Computed values

NbMoSeTe3 in P-6m2, hexagonal (-0.75% uniaxial deformation along [1-100]) was studied in vdW-DF-cx, where its mean density of states in a window of roughly ±0.4 eV centred on EF equals 0.547 states/eV per atom.
Within DFT-LDA, AgPSe in Pnma, orthorhombic ((001) in-plane biaxial strain of -0.8%) is found to have a mean density of states in a window of roughly ±0.4 eV centred on EF of 0.141 states/eV per atom.
Within r2SCAN meta-GGA, Co21NiPt2 in Immm (at 6 GPa) is found to have a mean density of states in a window of roughly ±0.4 eV centred on EF of 0.870 states/eV per atom, a spin polarisation near the Fermi level of -70.22 % and a largest on-site spin moment of 1.976 μB.
the Fe-Co-Pd-Ni compound FeCoPd4Ni5 in Cm, monoclinic ((001) in-plane biaxial strain of +3%, no out-of-plane cell relaxation) was studied in DFT (PBEsol), where its mean density of states in a window of roughly ±0.4 eV centred on EF equals 1.192 states/eV per atom, its spin polarisation near the Fermi level equals -61.19 %, its largest on-site spin moment equals 3.014 μB, its elastic strain energy equals 30.08 meV atom⁻¹ and its mean in-plane stress σ∥ (positive = tensile) equals 12.16 GPa.
the Fe-Ga compound FeGa12 in Im-3, cubic was studied in DFT (PBEsol), where its mean density of states in a window of roughly ±0.4 eV centred on EF equals 0.379 states/eV per atom.
the Ni-In compound Ni5In in Cmmm, orthorhombic (ferromagnetic) was studied in r2SCAN-L, where its mean density of states in a window of roughly ±0.4 eV centred on EF equals 1.151 states/eV per atom, its spin polarisation near the Fermi level equals -44.22 % and its largest on-site spin moment equals 0.394 μB.
AuCrTe2 (gold chromium telluride) in Cm, monoclinic (in the unit cell of AgCrTe2) was studied in N12, where its mean density of states in a window of roughly ±0.4 eV centred on EF equals 0.379 states/eV per atom and its largest on-site spin moment equals 2.878 μB.
Within r2SCAN meta-GGA, the Zr-Nb-Mn compound ZrNbMn2 in I41/amd, tetragonal (ferromagnetic) is found to have a mean density of states in a window of roughly ±0.4 eV centred on EF of 0.716 states/eV per atom, a spin polarisation near the Fermi level of -41.41 % and a largest on-site spin moment of 0.487 μB.
Within r2SCAN meta-GGA, Y5HfN6 in C2/m (at 5 GPa) is found to have a mean density of states in a window of roughly ±0.4 eV centred on EF of 0.118 states/eV per atom.
the Au-Co compound Au5Co in Cmmm, orthorhombic (ISPIN = 1) was studied in DFT-LDA, where its mean density of states in a window of roughly ±0.4 eV centred on EF equals 1.315 states/eV per atom.
Within AM05, Ti5GeSi2 in I4/mcm, tetragonal is found to have a mean density of states in a window of roughly ±0.4 eV centred on EF of 1.039 states/eV per atom.
Within DFT (PBEsol), PtMoO4 (platinum molybdenum oxide) in P2/c, monoclinic is found to have a mean density of states in a window of roughly ±0.4 eV centred on EF of 0.383 states/eV per atom.
PtCu in Pmmn was studied in DFT (PBEsol), where its mean density of states in a window of roughly ±0.4 eV centred on EF equals 0.669 states/eV per atom, its VRH shear modulus G equals 53.73 GPa, its Hill-averaged Young's modulus equals 148.9 GPa, its isotropic Poisson ratio (VRH) equals 0.386, its aggregate compressional wave velocity VP equals 4.269 km s⁻¹ and its transverse elastic wave velocity in the polycrystal equals 1.838 km s⁻¹.
the Pt-Ni-Al compound Pt2NiAl3 in I-42d, tetragonal was studied in LAK, where its mean density of states in a window of roughly ±0.4 eV centred on EF equals 0.544 states/eV per atom and its total energy with respect to the P-4m2-ordered phase equals 8.273 meV atom⁻¹.
Nb2W3S2Se8 in P3m1 was studied in DFT-LDA, where its mean density of states in a window of roughly ±0.4 eV centred on EF equals 0.463 states/eV per atom.
Within DFT-LDA, Ir3Ge7-type molybdenum antimonide (-1% uniaxial deformation along [001]) is found to have a mean density of states in a window of roughly ±0.4 eV centred on EF of 0.829 states/eV per atom.
PdF2 in Pa-3 was studied in optB88-vdW+SOC, where its mean density of states in a window of roughly ±0.4 eV centred on EF equals 0.758 states/eV per atom.
Within HSE06 hybrid DFT, ScAuSn in Pnma is found to have a mean density of states in a window of roughly ±0.4 eV centred on EF of 0.436 states/eV per atom.
cobalt (Co) in Fm-3m, cubic (tetrahedral spin order) was studied in DFT-LDA, where its mean density of states in a window of roughly ±0.4 eV centred on EF equals 2.323 states/eV per atom, its largest on-site spin moment equals 0.003 μB and its E − E(parallel-spin start) equals 153.1 meV per Co atom. In the lab, Co (cubic close-packed (fcc), nanocrystalline, Fm-3m) shows an ordered moment of 1.8 μB (film, 21.6 nm, for Co, 300 K, SQUID magnetometry).
MoWPt4Si6 (molybdenum tungsten platinum silicide) in Pm, monoclinic ((001) in-plane biaxial strain of -3%, no out-of-plane cell relaxation) was studied in optB88-vdW, where its mean density of states in a window of roughly ±0.4 eV centred on EF equals 0.209 states/eV per atom.
Ni6Al5Si (nickel aluminum silicide) in Cmmm, orthorhombic was studied in MS-B86bl, where its mean density of states in a window of roughly ±0.4 eV centred on EF equals 0.379 states/eV per atom.
Within r2SCAN meta-GGA, CaTi2O4 in Cmcm (+1% biaxial strain in the (001) plane) is found to have a mean density of states in a window of roughly ±0.4 eV centred on EF of 0.431 states/eV per atom, an elastic strain energy of 2.176 meV atom⁻¹ and a mean in-plane stress σ∥ (positive = tensile) of 3.377 GPa.
Within HISS, the Ti-Ta-W compound TiTa2W8 in C2/m, monoclinic is found to have a mean density of states in a window of roughly ±0.4 eV centred on EF of 0.449 states/eV per atom.
Within OFR2, Ba6Mo3O14 in P3 is found to have a mean density of states in a window of roughly ±0.4 eV centred on EF of 0.446 states/eV per atom, a spin polarisation near the Fermi level of 64.48 % and a largest on-site spin moment of 0.620 μB.
Within DFT (PBEsol), Sn7Si2C3 in P3m1, trigonal is found to have a mean density of states in a window of roughly ±0.4 eV centred on EF of 0.388 states/eV per atom.
NpB2C in R-3m was studied in HSE06 hybrid DFT, where its mean density of states in a window of roughly ±0.4 eV centred on EF equals 0.210 states/eV per atom, its spin polarisation near the Fermi level equals 34.73 % and its largest on-site spin moment equals 3.109 μB. As measured, NpB2C (R-3m) has an ordered moment of 0.3 μB (for Np, 4 K, 237Np Mössbauer spectroscopy).
Within r2SCAN meta-GGA, MnPtTe (manganese platinum telluride) in R3m, rhombohedral (-1% uniaxial deformation along [1-100]) is found to have a mean density of states in a window of roughly ±0.4 eV centred on EF of 0.174 states/eV per atom and a largest on-site spin moment of 4.291 μB.
the W-Co-Rh compound W2CoRh in P1, triclinic (ordering with P1 symmetry, 67% of pairs unlike) was studied in r2SCAN meta-GGA, where its mean density of states in a window of roughly ±0.4 eV centred on EF equals 0.785 states/eV per atom.
Within r2SCAN meta-GGA, HfZr2Pd4As4 (hafnium zirconium palladium arsenide) in Pm, monoclinic (+2.25% uniaxial deformation along [001]) (remark: doubtful: the average over energy may be far from the value at the Fermi level itself, and can even change the other way) is found to have a mean density of states in a window of roughly ±0.4 eV centred on EF of 0.208 states/eV per atom.
BaCoO2 (barium cobalt oxide) in Cmme, orthorhombic ((010) in-plane biaxial strain of -0.75%) was studied in DFT (PBEsol), where its mean density of states in a window of roughly ±0.4 eV centred on EF equals 0.793 states/eV per atom, its largest on-site spin moment equals 1.987 μB, its elastic strain energy equals 1.188 meV atom⁻¹ and its mean in-plane stress σ∥ (positive = tensile) equals -1.625 GPa.
the Mn-Rh-In compound MnRh2In4 in P4/mmm, tetragonal was studied in DFT (PBEsol), where its mean density of states in a window of roughly ±0.4 eV centred on EF equals 0.524 states/eV per atom, its VRH shear modulus G equals 42.81 GPa, its Hill-averaged Young's modulus equals 114.9 GPa, its elastic stiffness c11 equals 199.9 GPa, its elastic stiffness c12 equals 50.93 GPa and its elastic stiffness c13 equals 107.7 GPa.
CaCoRuGe2 (calcium cobalt ruthenium germanide) in F222, orthorhombic (I-4m2 ordered phase) was studied in vdW-DF3-opt2, where its mean density of states in a window of roughly ±0.4 eV centred on EF equals 0.557 states/eV per atom.